DFT results

Within GW (G0W0@r2SCAN), a nanosheet of AlCl6Co [C2, #5] (3 monolayers) is found to have a calculated smallest direct gap of 4.258 eV.
Within HISS+SOC, a BaO3Sn2(110) slab [C2/c, #15] (film 15.0 angstroms in thickness) is found to have a calculated smallest direct gap of 2.232 eV.
Within r2SCAN meta-GGA, a BaPb4Se5(010) slab [Immm, #71] (film 6.2 angstroms in thickness) is found to have a calculated smallest direct gap of 1.633 eV.
Within HISS, an ordered Ga0.5Al0.5Bi(11-20) slab [R3m, #160] (film 11.2 angstroms in thickness) is found to have a calculated smallest direct gap of 0.655 eV.
a Ca2SrTe3(010) slab [Immm, #71] (film 9.6 angstroms in thickness) was studied in HSE03, where its calculated smallest direct gap equals 2.442 eV.
Within HSE06 hybrid DFT, an ordered Hg0.8Zn0.2Se0.4Te0.6(100) slab [Imm2, #44] (film 4.4 angstroms in thickness) is found to have a calculated smallest direct gap of 1.740 eV.
Within LAK, Sb2SeTe2 [P-1, #2] is found to have a calculated smallest direct gap of 0.332 eV. Measurements on Sb2SeTe2 (alloy, R-3m) find a band gap of 0.24 eV (300 K, infrared transmission).
an AuBa2N(11-20) slab [R-3m, #166] (film 18.0 angstroms in thickness) was studied in HSE12s+SOC, where its calculated smallest direct gap equals 1.039 eV.